crystal, space group, theory, remark, ΔHf [eV/atom], measured
AlB2GaN4, Pm, RPA@r2SCAN, -, -0.94, -
BaSi, Cmcm, WC, doubtful: it includes the strain energy of another functional's geometry, -0.48, "formation enthalpy = -100.2 kJ/mol (powder, Knudsen effusion vapour pressures)"
ScTi2InC, P4/mmm, hybrid DFT (HSE06), -, -0.67, -
Hf5Au intermetallic, Cmmm, r2SCAN+SOC, -, -0.13, -
Cs2PtF6 (cesium hexafluoroplatinate(IV)), Fm-3m, DFT-PBEsol, -, -2.19, -
Ge3Si, R-3m, MACE-MPA-0 (machine-learned potential), -, 0.01, -
SnHg2Zn2Te5, R3m, DFT-PBEsol, -, -0.18, -
silver tin hydride (Ag2SnH6), P-3m1, MACE-MPA-0 (machine-learned potential), -, 0.36, -
In3SbSe2, I4/mmm, DFT (LDA), doubtful: it includes the strain energy of another functional's geometry, -0.33, -
lithium tantalum niobium oxide (Li3Ta2NbO9), Cmmm, hybrid DFT (HSE06), -, -2.60, -
SSi3Te2Y6, C2/m, WC, doubtful: it includes the strain energy of another functional's geometry, -1.25, -
Ti2MoPd intermetallic, Fm-3m, hybrid DFT (HSE06), doubtful: it includes the strain energy of another functional's geometry, -0.43, -